Calculated properties

According to PET-MAD-S 1.6 (machine-learned potential), MgCd2WN4 (I-42m) has a bulk modulus of 120 GPa.

At the DFT-PBEsol level, Ti4Mn (I4/m, No. 87) shows a bulk modulus of 134 GPa.

According to MACE-MPA-0 (machine-learned potential), Mn3Al3SiGe2 (Amm2) has a bulk modulus of 122 GPa.

At the SevenNet-l3i5 (machine-learned potential) level, Y8Fe (P-62m, No. 189) shows a bulk modulus of 45 GPa.

At the PET-OMat-S (machine-learned potential) level, NbAg3Zn2 (P4/mmm, No. 123) shows a bulk modulus of 104 GPa.

At the DFT-r2SCAN level, A15 Fe (Pm-3n) shows a bulk modulus of 166 GPa. Experiment gives Fe (Im-3m) a bulk modulus of 170 GPa (isothermal).

At the rev-vdW-DF2 level, HfSeHBr (R3m, No. 160) shows a bulk modulus of 43 GPa.

At the DFT-r2SCAN level, KBaAs (F-43m, No. 216) (keeping the KBaSb lattice) shows a bulk modulus of 11 GPa.

At the PET-MAD-S 1.6 (machine-learned potential) level, Cu3Al3SiSe8 (P-4, No. 81) shows a bulk modulus of 56 GPa.

At the DFT-PBEsol level, LiTiIrSn (F-43m, No. 216) shows a bulk modulus of 158 GPa.

At the PET-OMAD-S (machine-learned potential) level, Mg4Hg3Se3Te4 (R3m, No. 160) shows a bulk modulus of 40 GPa.

At the BEEF-vdW level, ordered Hf0.5Ti0.5O2 (Cmmm, No. 65) shows a bulk modulus of 208 GPa. As measured, Hf0.5Ti0.5O2 (columbite-type (alpha-PbO2), disordered cations, Pbcn) has a bulk modulus of 147 GPa (ceramic, 300 K, high-pressure x-ray diffraction).

According to MACE-MPA-0 (machine-learned potential), IrBiO4 (C2/c, No. 15) has a bulk modulus of 73 GPa.

At the PET-OMat-S (machine-learned potential) level, Tb3ZrP4 (Cmmm) shows a bulk modulus of 98 GPa.

At the DFT-r2SCAN level, BaSrHgGe (F-43m, No. 216) shows a bulk modulus of 34 GPa.

According to GFN1-xTB (tight binding), ordered AlP0.2As0.8 (Imm2, No. 44) has a bulk modulus of 68 GPa.

According to SevenNet-0 (machine-learned potential), Ta2Mn3Co (R-3m, No. 166) has a bulk modulus of 190 GPa.

At the SevenNet-0 (machine-learned potential) level, Ni6Zn2N (P4/mmm, No. 123) shows a bulk modulus of 190 GPa.

At the DFT-PBEsol level, ReB2 (P63/mmc) shows a bulk modulus of 344 GPa. In experiments on ReB2 (hexagonal ReB2 type, P63/mmc), the bulk modulus is 383 GPa (295 K, resonant ultrasound spectroscopy).

According to DFT-PBEsol, V2WMn2 (R-3m, No. 166) has a bulk modulus of 264 GPa.

At the MACE-MPA-0 (machine-learned potential) level, ZrAg5 (P4/mmm, No. 123) shows a bulk modulus of 86 GPa.

At the PET-OMat-S (machine-learned potential) level, LaAu2Si2 (P4/nmm) shows a bulk modulus of 104 GPa.

At the MACE-MPA-0 (machine-learned potential) level, Pb7Sn2 (P-31m, No. 162) shows a bulk modulus of 42 GPa.

According to SevenNet-0 (machine-learned potential), EuAgSF (P4/nmm, No. 129) has a bulk modulus of 64 GPa.